Calculated properties

Calculations on Ga2O5Ti [C2/c, #15] with PBE yield a calculated direct band gap of 2.494 eV.
With LDA, we obtain for AgLiPtSn [F-43m, #216] a bulk modulus B of 126 GPa.
Calculations on FeSe [Cmme] (+1.5% biaxial strain in the (001) plane, other dimensions held) with rev-vdW-DF2 yield a near-Fermi-level density of states (DOS, window half-width ≈ 0.4 eV) of 0.650 states/eV per atom, a largest atomic spin magnetic moment of 1.472 μ_B, a strain energy of 2.828 meV atom⁻¹ and a ⟨σ∥⟩ (tension positive) of 1.669 GPa.
With r2SCAN+rVV10, we obtain for GeSi3Ti3W [Pm, #6] a near-Fermi-level density of states (DOS, window half-width ≈ 0.2 eV) of 0.451 states/eV per atom.
Calculations on ordered In0.75Ga0.25Bi [Pmm2, #25] (under biaxial strain of +1.2% in the (100) plane) with PBEsol yield a longest Bi–X distance (X = first-shell neighbor) of 3.940 angstrom and a relative change in the (100) interplanar spacing of -1.613 %.
Calculations on LiNaNbO6Ta [C2, #5] (under biaxial strain of +2% in the (100) plane) with HSE06@PBE yield a calculated band gap Eg of 5.8 eV.
Calculations on Ga2InO6Sc [R3, #146] with SevenNet-0+D3(BJ) (machine-learned potential) yield a second-order elastic constant C44 of 66.60 GPa, a νH of 0.337, a polycrystalline P-wave velocity of 6.837 km/s, a polycrystalline transverse sound velocity of 3.393 km/s and a Debye temperature (elastic) of 508.5 K.
Calculations on A-type La2O3 with HSE06 yield a calculated band gap Eg of 5.4 eV. When it is measured, the band gap is 5.5 eV (optical edge).
Calculations on MnO3Sr [P63/mmc, #194] with PBEsol+U yield a largest atomic spin magnetic moment of 3.037 μ_B. In experiments on MnO3Sr (cubic perovskite, Pm-3m), the ordered moment is 2.6 μB (for Mn).
Calculations on AgCoMo3Nb3 [R3, #146] (under biaxial strain of +0.75% in the (0001) plane) with MACE-MPA-0 (machine-learned potential) yield a strain energy of 1.182 meV atom⁻¹ and a ⟨σ∥⟩ (tension positive) of 1.555 GPa.
With PBE, we obtain for AsGa3P2 [Imm2, #44] a volume of 22 Å3/atom.
With EAM (force field), we obtain for Co4Fe7Ni3 [P4mm, #99] a second-order elastic constant C44 of 117.8 GPa.